Calculated properties

Crystal & Space group & Case & experimental value & Method & Remark & Result \\
\hline
MoS8WZr2 & Pm & +3% (001) biaxial strain & - & LDA & - & average DOS within approximately ±0.4 eV of the Fermi level 0.594 states/eV per atom \\
BP2Sc & Amm2 & pressurized to 8 GPa & - & PBEsol & - & longest B bond length in the first coordination shell 1.960 Å; volumetric strain -8.710 % \\
CrO6Pb2Ti & P4/mmm & - & - & SevenNet-l3i5 (machine-learned potential) & - & cell volume per atom 12 Å³ per atom \\
HfO9Sr3Ti2 & P-3m1 & -3% (0001) biaxial strain & - & MACE-MPA-0 (machine-learned potential) & - & strain energy Es 25.17 meV/atom; mean in-plane stress (negative in compression) -10.77 GPa \\
Cd2S2SeZn & Imm2 & - & - & Stillinger-Weber (force field) & - & cell volume per atom 24 Å³ per atom \\
N5Nb2Ta2Zr & R-3m & - & - & PBEsol & - & formation enthalpy -1.3 eV/atom \\
Mg3O4Zn & Pmmm & uniaxial ε_[100] = -3%, ε⊥ = 0 & - & PBEsol & - & computed direct gap Eg,dir 3.550 eV \\
HgTe4Zn3 & R3m & - & - & PBEsol & - & formation enthalpy -0.3 eV/atom \\
InN5Sc4 & R-3m & +2% (0001) biaxial strain & - & r2SCAN & - & hole effective mass mh* harmonically averaged over directions 0.621 m_0; strain energy Es 12.62 meV/atom; mean in-plane stress (negative in compression) 8.859 GPa \\
L12 GeNi3 & - & - & - & LDA & - & cell volume per atom 11 Å³ per atom \\
cubic perovskite cesium calcium fluoride & - & - & a = 4.522 Å (perovskite, cubic or pseudocubic cell) & PBEsol & - & crystallographic density Dx 4.201 g/cm3; average nearest-neighbor distance 2.434 Å; a 4.496 Å; ⟨d⟩ from the Ca site to its 6 NNs 2.248 Å \\
alpha-zirconium monosilicide & - & -3% (001) biaxial strain & unstrained ZrSi (B27, Pnma): band gap 0 eV (metallic, no gap) & r2SCAN & - & computed bandgap 0.0 eV \\
Al2GaInN4 & Aem2 & - & - & r2SCAN & - & cell volume per atom 12 Å³ per atom \\
AsCr2 & P4/nmm & -1% (001) biaxial strain & unstrained AsCr2 (Cu2Sb type, P4/nmm): ordered moment 0.4 μB (for Cr, M(I) site) & r2SCAN & doubtful & average DOS within approximately ±0.4 eV of the Fermi level 0.752 states/eV per atom; maximum local spin moment 2.251 μB \\
GaInSe2 & - & two-dimensional crystal, uniaxially strained in-plane by +0.8%, normal to a shortest lattice vector & - & PET-OMat-S (machine-learned potential) & - & strain energy Es 0.341 meV/atom; 2D uniaxial stress σ (positive in tension) 0.398 N/m \\
BaHf2S6Sr & P-6m2 & with the lattice vectors of BaSrV2S6 & - & PBE & - & average nearest-neighbor distance 2.659 Å; ⟨d⟩ from the Hf site to its 6 NNs 2.492 Å \\
Cu3Ni3Sn2 & P-6m2 & - & - & LDA & - & average DOS within approximately ±0.2 eV of the Fermi level 0.515 states/eV per atom \\
MoO3 & - & sheet, -1.5% biaxial strain in its plane & - & HSE06 & - & computed bandgap 2.6 eV \\
CoIr2Ni5Si8 & Pm & +1% strain applied along the [010] axis & - & MACE-MPA-0 (machine-learned potential) & - & cell volume per atom 13 Å³ per atom \\
MoN2W & P-6m2 & (0001) biaxial strain, ε∥ = +2%, ε⊥ = 0 & - & rSCAN & - & computed bandgap 0.0 eV \\
Ga2B2N3As & Pmm2 & at 8 GPa & - & HSE06@PBE & - & computed direct gap Eg,dir 1.921 eV \\
O4SiSn & Pmma & pressurized to 4.5 GPa & - & PBE & doubtful & hole effective mass mh* harmonically averaged over directions 1.540 m_0 \\
AlBN2 & Pmn21 & - & - & LDA & - & computed bandgap 4.0 eV \\
rock-salt YAs & Fm-3m & - & - & optB86b-vdW & - & average DOS within approximately ±0.2 eV of the Fermi level 0.113 states/eV per atom \\
zinc silicon nitride & R3m & -0.8% (0001) biaxial strain & - & HSE06@PBE & - & computed direct gap Eg,dir 2.277 eV \\
L12 Fe3Ga & Pm-3m & - & volume 12.45 Å³/atom (diffraction) & WC & - & cell volume per atom 12 Å³ per atom \\
As2Mg4O9 & P-3 & P-3 ordered phase, 67% dissimilar pairs & - & MACE-MPA-0 (machine-learned potential) & - & G_Hill 50.63 GPa; VRH-averaged elastic modulus E 135.6 GPa; energy per atom referenced to the P-3c1-ordered phase with 50% unlike pairs 79.61 meV/atom \\
super-tetragonal BFO & - & +1.6% (001) biaxial strain & - & rev-vdW-DF2 & - & computed bandgap 0.5 eV \\
Hf3N6Nb2Si & P-3m1 & +1.5% strain applied along the [11-20] axis & - & TPSS & - & cell volume per atom 11 Å³ per atom \\
β-gallium(III) nitride & - & - & GaN (P63mc): volume 11.52 Å³/atom (diffraction) & GFN1-xTB (tight binding) & - & cell volume per atom 13 Å³ per atom \\
InGaAl2P4 & R3m & -1% biaxial strain in the (0001) plane & - & PBE & - & strain energy Es 2.381 meV/atom; mean in-plane stress (negative in compression) -1.704 GPa \\
LaO6Sc2Y & P4/mmm & - & - & r2SCAN & - & a 4.026 Å; c 8.048 Å; crystallographic density Dx 5.268 g/cm3; average nearest-neighbor distance 2.170 Å \\